{"formula": "Ba3Y2UO9", "sg": "P63/mmc", "case": "compare: mixture", "xc": "DFT-PBE", "volume per atom (PBE) [Å3/atom]": 17.42, "GGA-PBE formation energy E_form [eV per atom]": -3.156}
{"formula": "LaIrAs", "sg": "I41md", "case": "compare: mixture", "xc": "DFT-PBE", "volume per atom (PBE) [Å3/atom]": 22.39, "GGA-PBE formation energy E_form [eV per atom]": -1.018}
{"formula": "Hf2Zr3N6", "sg": "C2/m", "case": "compare: mixture", "xc": "DFT-PBE", "volume per atom (PBE) [Å3/atom]": 12.79, "GGA-PBE formation energy E_form [eV per atom]": -1.608}
{"formula": "C15 CaNi2", "sg": "Fd-3m", "case": "compare: elements", "xc": "DFT-PBE", "volume per atom (PBE) [Å3/atom]": 15.53, "GGA-PBE formation energy E_form [eV per atom]": -0.191, "largest local magnetic moment in PBE [Bohr magnetons]": 0.00}
{"formula": "YPt2Si2", "sg": "P4/nmm", "case": "compare: elements", "xc": "DFT-PBE", "volume per atom (PBE) [Å3/atom]": 17.43, "GGA-PBE formation energy E_form [eV per atom]": -1.094}
{"formula": "La2O2I", "sg": "P4/nmm", "case": "compare: mixture", "xc": "DFT-PBE", "volume per atom (PBE) [Å3/atom]": 28.66, "GGA-PBE formation energy E_form [eV per atom]": -2.802}
{"formula": "KNi2P2", "sg": "I4/mmm", "case": "compare: structure", "xc": "DFT-PBE", "volume per atom (PBE) [Å3/atom]": 18.97, "GGA-PBE formation energy E_form [eV per atom]": -0.516}
{"formula": "η-carbide W3Ni3C", "case": "compare: mixture", "xc": "DFT-PBE", "volume per atom (PBE) [Å3/atom]": 12.15, "GGA-PBE formation energy E_form [eV per atom]": -0.044}
{"formula": "LiLuO2", "sg": "I41/amd", "case": "compare: structure", "xc": "DFT-PBE", "volume per atom (PBE) [Å3/atom]": 12.20, "GGA-PBE formation energy E_form [eV per atom]": -2.910}
{"formula": "Ba2La3As4", "sg": "R-3m", "case": "compare: mixture", "xc": "DFT-PBE", "volume per atom (PBE) [Å3/atom]": 36.38, "GGA-PBE formation energy E_form [eV per atom]": -1.329}
{"formula": "BaSrTh2O6", "sg": "P21/m", "case": "compare: mixture", "xc": "DFT-PBE", "volume per atom (PBE) [Å3/atom]": 17.87, "GGA-PBE formation energy E_form [eV per atom]": -3.352}
{"formula": "Na2ZnO2", "sg": "Ibam", "case": "compare: structure", "xc": "DFT-PBE", "volume per atom (PBE) [Å3/atom]": 13.75, "GGA-PBE formation energy E_form [eV per atom]": -1.342, "measured": "Na2ZnO2 (phase not stated): formation enthalpy = -188 kcal/mol (298 K)"}
{"formula": "SrUTi2O6", "sg": "Pmn21", "case": "compare: mixture", "xc": "DFT-PBE", "volume per atom (PBE) [Å3/atom]": 12.16, "GGA-PBE formation energy E_form [eV per atom]": -2.974, "largest local magnetic moment in PBE [Bohr magnetons]": 1.95}
{"formula": "BaBiAlS4", "sg": "P21/c", "case": "compare: mixture", "xc": "DFT-PBE", "volume per atom (PBE) [Å3/atom]": 27.71, "GGA-PBE formation energy E_form [eV per atom]": -1.173}
{"formula": "CaSi(OH)6", "sg": "R3", "case": "compare: mixture", "xc": "DFT-PBE", "volume per atom (PBE) [Å3/atom]": 8.72, "GGA-PBE formation energy E_form [eV per atom]": -1.652}
{"formula": "CsAs3F10", "sg": "Cm", "case": "compare: mixture", "xc": "DFT-PBE", "volume per atom (PBE) [Å3/atom]": 22.93, "GGA-PBE formation energy E_form [eV per atom]": -2.254}
{"formula": "Zr6Pt16Si7", "sg": "Fm-3m", "case": "compare: mixture", "xc": "DFT-PBE", "volume per atom (PBE) [Å3/atom]": 16.05, "GGA-PBE formation energy E_form [eV per atom]": -0.963}
{"formula": "Na2In2GeS6", "sg": "I-42d", "case": "compare: mixture", "xc": "DFT-PBE", "volume per atom (PBE) [Å3/atom]": 27.66, "GGA-PBE formation energy E_form [eV per atom]": -0.737, "measured": "Na2In2GeS6 (Cc): volume = 25.07 Å³/atom (293 K, diffraction)"}
{"formula": "TiCoB", "sg": "P-62m", "case": "compare: mixture", "xc": "DFT-PBE", "volume per atom (PBE) [Å3/atom]": 10.27, "GGA-PBE formation energy E_form [eV per atom]": -0.717}
{"formula": "tetragonal CsAuBr3 perovskite", "sg": "I4/mmm", "case": "compare: elements", "xc": "DFT-PBE", "volume per atom (PBE) [Å3/atom]": 37.21, "GGA-PBE formation energy E_form [eV per atom]": -0.915}
{"formula": "LiMgFeH7", "sg": "Pmn21", "case": "compare: mixture", "xc": "DFT-PBE", "volume per atom (PBE) [Å3/atom]": 6.99, "GGA-PBE formation energy E_form [eV per atom]": -0.209}
{"formula": "ZrNbGe", "sg": "I4/mmm", "case": "compare: elements", "xc": "DFT-PBE", "volume per atom (PBE) [Å3/atom]": 18.75, "GGA-PBE formation energy E_form [eV per atom]": -0.705}
{"formula": "CsCl-type LaMg", "case": "compare: elements", "xc": "DFT-PBE", "volume per atom (PBE) [Å3/atom]": 31.22, "GGA-PBE formation energy E_form [eV per atom]": -0.117, "measured": "volume = 31.29 Å³/atom (diffraction), formation enthalpy = -5.7 kcal/mol, or -0.124 eV/atom (298 K)"}
{"formula": "Li2AgBi", "sg": "F-43m", "case": "compare: mixture", "xc": "DFT-PBE", "volume per atom (PBE) [Å3/atom]": 20.03, "GGA-PBE formation energy E_form [eV per atom]": -0.366, "measured": "volume = 19.10 Å³/atom (diffraction)"}
{"formula": "LuAuGe", "sg": "F-43m", "case": "compare: structure", "xc": "DFT-PBE", "volume per atom (PBE) [Å3/atom]": 22.43, "GGA-PBE formation energy E_form [eV per atom]": -0.699, "measured": "LuAuGe (P63mc): volume = 19.68 Å³/atom (diffraction)"}
{"formula": "K2Be5C3N8", "sg": "Pmm2", "case": "compare: mixture", "xc": "DFT-PBE", "volume per atom (PBE) [Å3/atom]": 14.18, "GGA-PBE formation energy E_form [eV per atom]": -0.656}
{"formula": "Sc3Pt2", "sg": "R-3", "case": "compare: structure", "xc": "DFT-PBE", "volume per atom (PBE) [Å3/atom]": 20.42, "GGA-PBE formation energy E_form [eV per atom]": -1.034}
{"formula": "cubic perovskite SrPdH3", "case": "compare: elements", "xc": "DFT-PBE", "volume per atom (PBE) [Å3/atom]": 11.38, "GGA-PBE formation energy E_form [eV per atom]": -0.513}
{"formula": "VO", "sg": "Pmmn", "case": "compare: mixture", "xc": "DFT-PBE", "volume per atom (PBE) [Å3/atom]": 9.54, "GGA-PBE formation energy E_form [eV per atom]": -1.663, "largest local magnetic moment in PBE [Bohr magnetons]": 1.72, "measured": "VO (Fm-3m): volume = 8.57 Å³/atom (diffraction); VO (face-centred cubic, Fm-3m): formation enthalpy = -431.8 kJ/mol (298 K)"}
{"formula": "KPbIF2", "sg": "I4mm", "case": "compare: structure", "xc": "DFT-PBE", "volume per atom (PBE) [Å3/atom]": 26.03, "GGA-PBE formation energy E_form [eV per atom]": -2.036}
{"formula": "CaCu2S2", "sg": "I41/amd", "case": "compare: structure", "xc": "DFT-PBE", "volume per atom (PBE) [Å3/atom]": 20.15, "GGA-PBE formation energy E_form [eV per atom]": -0.910}
{"formula": "UNS", "sg": "P4/nmm", "case": "compare: unasked", "xc": "DFT-PBE", "volume per atom (PBE) [Å3/atom]": 15.68, "GGA-PBE formation energy E_form [eV per atom]": -1.467, "largest local magnetic moment in PBE [Bohr magnetons]": 0.88}